DFT results

Calculations on orthorhombic HfZr2Ta3N6 (space group #25) (+0.5% equibiaxial strain in (010)) with DFT (PBE) yield a cell volume per atom of 11.4 Å³ per atom. Calculations on triclinic NaNbOH3 (space group #2) with DFT (PBEsol) yield a DOS near EF (about ±0.4 eV) of 0.173 states/eV per atom. Calculations on ZnSnO3 (space group R32) (at 7.5 GPa) with r2SCAN meta-GGA yield a cell volume per atom of 10.9 Å³ per atom. With DFT (PBEsol), we obtain for orthorhombic In3PAs2 (space group #25) a cell volume per atom of 27.2 Å³ per atom. Calculations on hexagonal W3AgS3 (space group #176) with DFT-LDA yield a cell volume per atom of 16.8 Å³ per atom. Calculations on TaWCo6 (space group P4/mmm) (-3.6% biaxial strain in the (001) plane, other dimensions held) with DFT (PBEsol) yield a DOS near EF (about ±0.2 eV) of 0.868 states/eV per atom, a strain energy of 68.24 meV atom⁻¹ and a mean in-plane stress σ∥ (positive = tensile) of -29.07 GPa. Calculations on triclinic HfTiZr2O8 (space group #2) (+1.5% equibiaxial strain in (001)) with DFT (PBEsol) yield a strain energy of 5.300 meV atom⁻¹ and a mean in-plane stress σ∥ (positive = tensile) of 4.901 GPa. Experiment gives HfO2 (phase not stated) a smallest direct gap of 5.9 eV. Calculations on anatase HfO2 (space group I41/amd) with HSE06 hybrid DFT yield a calculated lowest direct band-gap energy E_dir of 6.392 eV. With Stillinger-Weber (force field), we obtain for HgS (space group P63mc) (started as P63mc (form 2)) a ΔE relative to P63mc (form 1) of 0.00 meV atom⁻¹. As measured, Co (Fm-3m) has a volume of 11.13 Å³/atom (diffraction). Calculations on cubic Co (cobalt metal) (space group #227) with DFT (PBEsol) yield a cell volume per atom of 10.9 Å³ per atom. Measurements on V (Im-3m) find a Poisson's ratio of 0.37 (bcc), a longitudinal speed of sound of 6 km/s (polycrystal, 293 K), a transverse speed of sound of 2780 m/s, or 2.78 km/s (bcc) and a Debye temperature of 380 K (bcc, calorimetric). With DFT (PBE), we obtain for cubic V (vanadium metal) (space group #229) a polycrystalline Poisson's ratio ν (Hill average) of 0.394, a polycrystalline longitudinal sound velocity of 6.157 km/s, a speed of sound (shear waves, polycrystal) of 2.579 km/s and an elastic-constant Debye temperature TD of 363.7 K. With DFT (PBE), we obtain for a nanosheet of HfS2 (hafnium(IV) sulfide) (at the lattice parameters of HfSe2) a calculated Eg of 1.67 eV. Calculations on tetragonal ZnCdO2 (space group #123) with DFT (PBE) (remark: doubtful) yield a DOS near EF (about ±0.2 eV) of 0.046 states/eV per atom. Measurements on Th2SbN2 ((Na0.25Bi0.75)2O2Cl type, I4/mmm) at ambient pressure find a density of 9.17 g/cm³ (X-ray density). Measurements on Th2SbN2 (I4/mmm) at ambient pressure find a = 4.049, c = 13.57 Å (X-ray diffraction). With r2SCAN meta-GGA, we obtain for tetragonal Th2SbN2 (space group #139) (at p = 2 GPa) a cell parameter a of 4.028 Å, a c of 13.71 Å, a crystal density of 9.166 g/cm3, a mean nearest-neighbor separation of 2.588 Å and an average Sb-site bond length (20 nearest neighbors) of 3.852 Å. With HSE06 hybrid DFT, we obtain for orthorhombic Sn2SbTaO6 (space group #38) a calculated lowest direct band-gap energy E_dir of 1.995 eV. With r2SCAN meta-GGA, we obtain for trigonal HgZn2SeTe2 (space group #156) a formation enthalpy of -0.48 eV atom⁻¹. Calculations on orthorhombic Co3Pd (space group #44) ([100] axis strained uniaxially by -3%) with DFT-LDA yield a DOS near EF (about ±0.2 eV) of 0.909 states/eV per atom, a Fermi velocity averaged over the Fermi surface of 3.333 10⁵ m/s, a spin polarization P close to the Fermi level of -68.12 % and a largest single-site spin moment (m_max) of 1.724 μB. With DFT (PBEsol), we obtain for trigonal AlNO4 (space group #152) (+4.5% shear, axes [0001] and [1-100]) an electron effective mass of 0.56 m₀. With rev-vdW-DF2, we obtain for monoclinic MoSn2Se6 (space group #12) (remark: not the ground state) a total magnetic moment per atom of 0.07 μ_B/atom. With WC, we obtain for triclinic B4N2AsP (space group #1) a calculated Eg of 0.00 eV. With DFT (PBE), we obtain for wüstite (iron monoxide) (-0.5% equibiaxial strain in (001)) a calculated Eg of 0.00 eV. Calculations on AgCu2Sb (space group P3m1) (-1.5% uniaxial strain along [11-20]) with DFT (PBE) yield a DOS near EF (about ±0.4 eV) of 0.373 states/eV per atom, a strain energy of 0.520 meV atom⁻¹ and an applied uniaxial stress (σ > 0 for tension) of -0.579 GPa. With PBE+U, we obtain for LiCr3Zn2O8 (space group R-3m) a cell volume per atom of 10.5 Å³ per atom. Calculations on FeSnS3 (space group R3m) with rev-vdW-DF2 (remark: not the ground state) yield a total magnetic moment per atom of 0.25 μ_B/atom. With LAK, we obtain for orthorhombic TiTaAl6 (space group #65) a DOS near EF (about ±0.2 eV) of 0.259 states/eV per atom. With DFT-LDA, we obtain for rhombohedral MgZn4S5 (space group #160) a cell parameter a of 3.786 Å, a c of 46.57 Å, a crystal density of 3.844 g/cm3, a mean nearest-neighbor separation of 2.305 Å, a d_min(S–first shell) of 2.295 Å and a longest center-to-vertex distance in the S coordination polyhedron of 2.428 Å. Calculations on cubic LiPdGa2 (space group #225) (at p = 10 GPa) with MS2 yield a DOS near EF (about ±0.2 eV) of 0.217 states/eV per atom and a Fermi velocity averaged over the Fermi surface of 10.76 10⁵ m/s. With DFT (PBE), we obtain for hexagonal HfZr (space group #187) a DOS near EF (about ±0.2 eV) of 0.906 states/eV per atom and a Fermi velocity averaged over the Fermi surface of 3.123 10⁵ m/s. With DFT (PBEsol), we obtain for rhombohedral YAlO3 (yttrium monoaluminate) (space group #160) an electron effective mass of 0.63 m₀. Calculations on GeSi3O8 (space group C2) (-1.6% biaxial strain in the (100) plane) with rigid-ion Morse (force field) yield a cell volume per atom of 14.0 Å³ per atom. With r2SCAN meta-GGA, we obtain for orthorhombic W2CoPt (space group #25) (at p = 4 GPa) a cell parameter a of 2.689 Å, a unit-cell parameter b of 4.354 Å, a c of 4.794 Å, a crystal density of 18.39 g/cm3, a mean nearest-neighbor separation of 2.673 Å and a d_min(Co–first shell) of 2.660 Å. In experiments on Sr2MgWO6 (I4/m), the optical gap is 3.6 eV (onset of absorption, approximate). With DFT (PBEsol), we obtain for cubic Sr2MgWO6 (strontium magnesium tungstate) (space group #225) a calculated Eg of 2.83 eV.